Q: What does PBEsol give for CaY2C6 [#12] (compare: mixture)?
A: The V0 (PBEsol) is 13.85 Å³/atom and the PBEsol formation energy is -0.126 eV/atom.

Task: estimate the PBEsol result for LiCa2Pd2 [#71] (compare: mixture).
Answer: V0 (PBEsol) 20.84 Å³/atom and PBEsol formation energy -0.572 eV/atom

Task: estimate the PBEsol result for SrGeS2 [P21/m] (compare: mixture).
Answer: V0 (PBEsol) 28.54 Å³/atom and PBEsol formation energy -1.223 eV/atom

Q: What does PBEsol give for NaZnP [P4/nmm] (compare: structure)?
A: The V0 (PBEsol) is 18.33 Å³/atom and the PBEsol formation energy is -0.412 eV/atom.

Q: What does PBEsol give for K4Cu2Te5 [#44] (compare: mixture)?
A: The V0 (PBEsol) is 31.41 Å³/atom and the PBEsol formation energy is -0.605 eV/atom.

Q: What does PBEsol give for LaNiSb [P63/mmc] (compare: mixture)?
A: The V0 (PBEsol) is 22.95 Å³/atom and the PBEsol formation energy is -0.882 eV/atom.

When NiGa (Pm-3m) is measured, the volume is 12.09 Å³/atom (diffraction) and the formation enthalpy is -89.81 kJ/mol (powder, 298 K, direct synthesis calorimetry).
Q: What does PBEsol give for B2 NiGa (compare: structure)?
A: The V0 (PBEsol) is 11.86 Å³/atom and the PBEsol formation energy is -0.413 eV/atom.

Q: What does PBEsol give for YbMg(CO3)2 [R-3] (compare: mixture)?
A: The V0 (PBEsol) is 10.69 Å³/atom and the PBEsol formation energy is -2.174 eV/atom.

Q: What does PBEsol give for KNaCl2 [#74] (compare: mixture)?
A: The V0 (PBEsol) is 26.46 Å³/atom and the PBEsol formation energy is -1.895 eV/atom.

Task: estimate the PBEsol result for CaBeGe [P4/nmm] (compare: mixture).
Answer: V0 (PBEsol) 18.13 Å³/atom and PBEsol formation energy -0.426 eV/atom

Task: estimate the PBEsol result for BiSbTe [#156] (compare: elements).
Answer: V0 (PBEsol) 32.30 Å³/atom and PBEsol formation energy -0.121 eV/atom